Calculated properties

With MACE-MPA-0 (machine-learned potential), we obtain for rhombohedral Al3Eu2Ga (#166) (under biaxial strain of -2.25% in the (0001) plane) a ΔE vs. the undeformed cell of 9.533 meV per atom and a mean in-plane stress σ∥ (positive = tensile) of -3.252 GPa.

Calculations on hexagonal In4SSe3 (#187) with PBE+D3(BJ) yield a formation enthalpy of -0.50 eV/atom.

Calculations on a sheet of TaWS3Se (+2% uniaxial strain in its plane, at right angles to a shortest lattice vector) with r²SCAN+rVV10 (remark: doubtful) yield a work function of 5.80 eV.

Calculations on tetragonal MgO4Y2 (#139) with rSCAN (remark: doubtful) yield a directionally averaged hole effective mass (harmonic mean) of 1.267 mₑ.

With PET-MAD-S 1.6 (machine-learned potential), we obtain for monoclinic CdMg6O8Zn (#10) (under biaxial strain of +1% in the (010) plane) a volume of 10.0 Å3/atom.

Calculations on hexagonal CrN (#187) with PET-MAD-S 1.6 (machine-learned potential) yield a volume of 8.1 Å3/atom. Experiment gives CrN (Fm-3m) a volume of 8.92 Å³/atom (diffraction).

Calculations on α-CdO4S (ε_[001] = -4.5%, uniaxial) with DFT (PBE) yield a calculated band gap of 3.05 eV.

With DFT (PBEsol), we obtain for orthorhombic NbS8Ta2V (#47) (under biaxial strain of -1% in the (001) plane) a density of states within about 0.4 eV of the Fermi energy of 0.557 states/eV per atom, a spin polarisation near the Fermi level of 11.30 %, a highest spin moment of any atom of 0.593 Bohr magnetons, a ΔE vs. the undeformed cell of 3.681 meV per atom and a mean in-plane stress σ∥ (positive = tensile) of -2.968 GPa.

With DFT (r2SCAN), we obtain for hexagonal Cl3RbV (#194) (under biaxial strain of +2.25% in the (0001) plane) a highest spin moment of any atom of 2.649 Bohr magnetons, a ΔE vs. the undeformed cell of 2.894 meV per atom and a mean in-plane stress σ∥ (positive = tensile) of 0.874 GPa. In experiments on unstrained Cl3RbV (P63/mmc), the ordered moment is 2.31 μB (for V, extrapolated to 0 K, by neutron scattering).

Calculations on orthorhombic Na2O3Si (#36) (under biaxial strain of -2.4% in the (010) plane) with DFT (PBEsol) yield a unit cell dimension a of 10.29 Å, a lattice parameter b of 6.219 Å, a cell parameter along the c axis of 4.704 Å, a volumetric mass density of 2.692 g/cm3, an average nearest-neighbor distance ⟨dNN⟩ of 1.835 Å and a shortest Si nearest-neighbour distance of 1.609 Å. Experimentally, Na2O3Si (Cmc21) has a = 10.43, b = 6.02, c = 4.81 Å (diffraction, on the paper's own axes). Experimentally, unstrained Na2O3Si (orthorhombic, Cmc21) has a density of 2.61 g/cm³ (293 K).

Calculations on W6PtAl (Pm-3) with EAM (force field) (remark: without LO-TO splitting) yield a highest-frequency Γ mode without LO–TO splitting of 287 cm-1.

Calculations on Fe6PdNi (P4/mmm) with optB88-vdW yield a density of states within about 0.2 eV of the Fermi energy of 0.989 states/eV per atom, a spin polarisation near the Fermi level of -61.87 % and a highest spin moment of any atom of 2.644 Bohr magnetons.

Calculations on Sn3SiGe4 (P3m1) (-1.5% biaxial strain in the (11-20) plane) with DFT (PBE) yield a mean in-plane stress σ∥ (positive = tensile) of -1.183 GPa.

Calculations on tetragonal FNb4O5Rb (#123) with SevenNet-l3i5 (machine-learned potential) yield a lowest optical phonon frequency at Γ (imaginary shown as negative) of 78.92 cm-1.

With DFT (r2SCAN), we obtain for rhombohedral AlGa2LuO6 (#146) a directionally averaged hole effective mass (harmonic mean) of 2.037 mₑ.

With PET-OMat-S (machine-learned potential), we obtain for triclinic Cd2MgSe4Zn (#1) an incompressibility of 46 GPa.

With GLLB-SC, we obtain for wurtzite AlN (#186) (uniaxial ε_[0001] = +2%, ε⊥ = 0) a directionally averaged hole effective mass (harmonic mean) of 0.825 mₑ.

With MACE-MPA-0 (machine-learned potential), we obtain for tetragonal Co2Pd3Si10 (#139) (under biaxial strain of +1.6% in the (001) plane) a ΔE vs. the undeformed cell of 2.356 meV per atom and a mean in-plane stress σ∥ (positive = tensile) of 1.634 GPa.

Calculations on LiMg6GaO8 (P4/mmm) with DFT (PBE) yield a unit cell dimension a of 4.233 Å, a cell parameter along the c axis of 8.490 Å, a volumetric mass density of 3.826 g/cm3, an average nearest-neighbor distance ⟨dNN⟩ of 2.042 Å, a shortest O nearest-neighbour distance of 1.926 Å and a first-shell O bond distance (max.) of 2.318 Å.

With DFT (PBE), we obtain for rhombohedral Cu3O2Tl (#166) a formation enthalpy of -0.39 eV/atom.

Calculations on Nb2RuAg (P4/mmm) with DFT (PBEsol) yield a density of states within about 0.2 eV of the Fermi energy of 0.936 states/eV per atom and a ⟨vF⟩ of 3.976 10⁵ m/s.

With DFT-LDA, we obtain for orthorhombic Mo2NbS8W (#25) (under an applied pressure of 1.5 GPa) (remark: doubtful) a density of states within about 0.4 eV of the Fermi energy of 0.239 states/eV per atom.

With r²SCAN+D3(BJ), we obtain for monoclinic Mo2SSe2Te (#8) (ε_[001] = +1.2%, uniaxial) an average electron effective mass of 0.61 mₑ.

With HSEsol, we obtain for Sc2O2S (P63/mmc) a calculated smallest valence-to-conduction band gap at the same k-point of 3.721 eV.